Experiment gives Cd (phase not stated) a mean surface energy of 0.67 J/m² (573 K). PET-OMat-S (machine-learned potential) gives a (001) slab of cadmium (Cd) (I4/mmm, tetragonal) (t$_{film}$ = 13.1 Å) a surface energy γ of 0.61 J/m2.
HSE06@PBE predicts that a (110)-oriented film of cadmium oxide (CdO) (thickness of about 9 Å, with substitution of the outermost Cd by Mg) has a calculated band-gap energy of 2.14 eV.
r2SCAN+D4 gives a neutral In vacancy (site 2 of 3) in In3GaP4 (P1) (32-atom cell, from the pure elements) (remark: doubtful: it includes the strain energy of another functional's geometry) a defect formation enthalpy ΔH$_f$ of 4.72 eV.
r2SCAN+rVV10 gives Fe$_4$Ni (I4/m, tetragonal) (remark: doubtful: it includes the strain energy of another functional's geometry) a formation enthalpy of -0.04 eV/atom.
WC predicts that a BAlNP(11$\bar{2}$0) slab (R3m, rhombohedral) (t$_{film}$ = 4.7 Å) has a calculated E$_g$ (direct) of 0.429 eV.
DFT (PBEsol) gives a (101)-oriented film of Al$_2$Cu (thickness of about 10 Å, with substitution of the outermost Cu by Pt) (remark: doubtful) a DOS near E$_F$ (about ±0.2 eV) of 0.368 states/eV per atom.
AM05 predicts that LuZrAu$_4$ (C2/m, monoclinic) has a N(E$_F$) of 0.244 states/eV per atom.
When bulk Rb2PdC2 (P-3m1) is measured, the smallest direct gap is 2.77 eV (powder, diffuse reflectance). DFT (PBE) predicts that a Rb$_2$PdC$_2$(11$\bar{2}$0) slab (P$\bar{3}$m1, trigonal) (t$_{film}$ = 8.2 Å) has a calculated E$_g$ (direct) of 1.050 eV.
DFT (PBE) predicts that the (001) surface of NaTmO2 (I41/amd) (5.1 Å film) has a conduction band minimum below the vacuum level of 3.79 eV.
DFT (PBEsol) predicts that CdBiGaS$_4$ (C2, monoclinic) has a volume of 25.3 Å3/atom.
r2SCAN+D3(BJ) predicts that an isolated sheet of ordered Sn$_{0.5}$Ge$_{0.5}$S$_2$ (I4$_1$/a, tetragonal) (3 monolayers) has a cleavage energy E$_{cl}$ of 0.30 J/m2.
DFT (PBE) gives a neutral Cs vacancy in CsVBr3 (P63/mmc) (30-atom cell) (remark: not the ground state) a cell spin magnetic moment of 17 μB and a maximum local spin moment of 2.750 μB.
DFT (PBE) gives a Pt$_3$Se$_2$Te$_4$(010) slab (Cm, monoclinic) (t$_{film}$ = 7.9 Å) a DOS near E$_F$ (about ±0.2 eV) of 0.514 states/eV per atom.
HSE06 hybrid DFT gives an isolated sheet of Ti$_2$Mo$_2$TeSe$_7$ (remark: doubtful) an IP of 5.73 eV.
When PtNi4Al5 (alloy, Pm-3m) is measured, the Young's modulus is 184 GPa (scanning acoustic microscopy and depth-sensing indentation). DFT (PBEsol) gives PtNi$_4$Al$_5$ (P4/mmm, tetragonal) a DOS near E$_F$ (about ±0.2 eV) of 0.413 states/eV per atom, a G$_{Hill}$ of 68.78 GPa, a Young's modulus (Voigt–Reuss–Hill average) of 182.9 GPa, a stiffness matrix element C11 of 221.4 GPa, a stiffness matrix element C12 of 149.1 GPa and a stiffness matrix element C13 of 162.3 GPa.
revPBE gives a MnP-type platinum monogermanide(010) slab (t$_{film}$ = 3.7 Å) a work function φ of 4.64 eV.
DFT-LDA gives an isolated sheet of SnPtSe$_4$ (C2/m, monoclinic) (1-layer-thick film) an IP of 5.61 eV.
Experiment gives FeAl (Pm-3m) an ordered moment of 0 μB (for Fe). DFT (PBEsol) gives B2 iron monoaluminide a DOS near E$_F$ (about ±0.2 eV) of 1.061 states/eV per atom, a mean Fermi speed of 3.210 10⁵ m/s, a DOS spin polarization near E$_F$ of -73.65 % and a maximum local spin moment of 0.738 μB.
HSE06@PBE gives ordered Ta$_{0.75}$Nb$_{0.25}$N (C2, monoclinic) a calculated band-gap energy of 0.91 eV.
WC gives an ordered PdGe$_{0.5}$Si$_{0.5}$(100) slab (Pmn2$_1$, orthorhombic) (t$_{film}$ = 7.0 Å) a calculated band-gap energy of 0.00 eV.
r2SCAN meta-GGA gives In substituting for Sn in ThCoSn (P-62m) (1 in 9) an energy of substitution of 0.28 eV.
MACE-MPA-0 (machine-learned potential) gives a (11$\bar{2}$0) slab of silver tantalate (AgTaO$_3$) (R$\bar{3}$c, rhombohedral) (t$_{film}$ = 5.5 Å) a surface energy γ of 0.44 J/m2.
PW91 predicts that Cs4SnGeCl12 (R-3m) has a calculated band-gap energy of 2.43 eV.
DFT (PBEsol) gives an ordered Mg$_{0.5}$Zn$_{0.5}$O(110) slab (P4/mmm, tetragonal) (t$_{film}$ = 8.5 Å) a surface energy γ of 0.87 J/m2.
PBE+D3(BJ) predicts that a neutral Zn-on-Te antisite in Zn2TeSe (P-4m2) (32-atom cell, from the pure elements) (remark: doubtful: it includes the strain energy of another functional's geometry) has a defect formation enthalpy ΔH$_f$ of 2.59 eV.
In experiments on AlN (P63mc), the ionisation energy is 9.5 eV (air-exposed epitaxial film, unchanged after sputter and anneal, synchrotron ARUPS). SCAN gives a (10$\bar{1}$0) slab of aluminum nitride (AlN) (t$_{film}$ = 10.8 Å) an IP of 5.86 eV.
DFT-LDA gives a sheet of ZrSnS2Se2 (Pm) (2 layers) (remark: doubtful) a work function φ of 6.05 eV.
DFT (PBE) predicts that a FeCoNi(11$\bar{2}$0) slab (P3m1, trigonal) (t$_{film}$ = 3.8 Å) has an average nearest-neighbor distance of 2.356 angstrom, a slab thickness between the outermost nuclei of 2.393 angstrom and a minimum atomic pair distance r$_{min}$ of 2.228 angstrom.
vdW-DF-cx predicts that Be3MnCoZn3 (P-4m2) has a calculated band-gap energy of 0.00 eV.
r2SCAN meta-GGA predicts that a neutral W-site vacancy (site 2 of 3) in ordered W$_{0.75}$Mo$_{0.25}$O$_3$ (P4, tetragonal) (supercell of 32 atoms) (remark: doubtful) has a cell spin magnetic moment of 6 μB.
WC gives a Ni$_2$In$_3$(0001) slab (P$\bar{3}$m1, trigonal) (t$_{film}$ = 10.6 Å) (remark: doubtful: it includes the strain energy of another functional's geometry) a surface energy γ of 1.19 J/m2.
r2SCAN meta-GGA gives InAlO3 (R3c) a harmonic mean of the directional hole effective masses of 2.857 m_0.